Simulation summary

Task: estimate the DFT-PBEsol result for α-Sn.
Answer: volume 34.8 Å³/atom
Measurements on Sn (Fd-3m) find a volume of 34.19 Å³/atom (diffraction).